Simulation summary

Compound, Symmetry, Case, Method, Remark, Calculated electronic band gap [eV], experiment
B2 AlNi, "Pm-3m, #221", at 4.5 GPa, WC, -, 0.00, "AlNi (CsCl structure, Pm-3m) at ambient pressure: band gap 0 eV (metallic, no gap)"
PbGeO2, P4/nmm, -, rVV10, -, 1.23, -
Zn2CdO3, "I-4m2, #119", +0.75% (001) biaxial strain, HSE06@PBE, -, 1.74, -
rock-salt ZnO, Fm-3m, -, HSE06@PBE, -, 2.44, ZnO (phase not stated): band gap 3.44 eV (2 K)
ScLuO3, R32, -, r²SCAN, -, 4.83, -
Ba3CdTa2O9, P-3m1, -, HSE06, -, 4.93, -
Cd4IrSr, "Pmma, #51", +1.5% (001) biaxial strain, PBEsol, -, 0.00, -
cubic SnBaO3, "Pm-3m, #221", +1.5% uniaxial deformation along [110], PBEsol, -, 0.73, "unstrained SnBaO3 (perovskite, Pm-3m): band gap 3.1 eV"
TiZrHfSe6, -, "2D slab, strained -2.4% along both in-plane axes", PBEsol, -, 0.00, -
cubic CsPbBr3, Pm-3m, -1.5% uniaxial strain along [110], GW (G0W0@PBE), -, 2.31, -
Pd3Ru3Sc2C2, "P-4m2, #115", at the lattice parameters of Sc2Ru3Ni3C2, revPBE, -, 0.00, -
Al2GaAs3, "P3m1, #156", -0.8% uniaxial deformation along [1-100], HSE06@PBE, -, 1.89, -
ordered ZnS0.5Se0.5, "P-4m2, #115", -, PBE0@PBE, -, 3.46, -
rock salt GeSe, "Fm-3m, #225", -, LDA, doubtful: the gap is so narrow that the bands may be crossed or inverted, 0.03, "GeSe (Pnma): band gap 1.0 eV (single crystal, optical absorption)"
In3GaP4, P-43m, -1.2% uniaxial strain along [110], GW (G0W0@PBE), -, 1.35, "In0.75Ga0.25P (P63mc): band gap 1.6 eV (nanostructure, 10 K, photoluminescence assigned to band-to-band emission)"
antiperovskite AlTi3N, -, +3% uniaxial deformation along [110], HSE06, -, 0.00, -
Ag3LiCl4, "P-43m, #215", -3% (001) biaxial strain, GFN1-xTB (tight binding), -, 3.04, -
ordered Sc0.5In0.5N, "P3m1, #156", -, HSE06, -, 2.35, -
SnGe2O6, "C222, #21", -, HSE06, -, 4.45, -
Hf5S6Se4, Cm, -3% biaxial strain in the (001) plane, rev-vdW-DF2, -, 0.22, "unstrained HfS1.2Se0.8 (alloy, CdI2-type layered hexagonal, P-3m1): band gap 1.66 eV (300 K, optical absorption)"
ordered Ge0.2Si0.8C, "I-4, #82", at the lattice parameters of SnSi4C5, MS2, -, 1.81, -
WCa2TeO8, "I-4, #82", -2% (100) biaxial strain, PBEsol, -, 2.57, -
wurtzite GaAs, -, -, PBE, -, 0.15, GaAs (phase not stated): band gap 1.42 eV (crystalline material)
SnTiSr2O6, "Fm-3m, #225", at the lattice parameters of Ba2TiSnO6, HSEsol, -, 4.18, -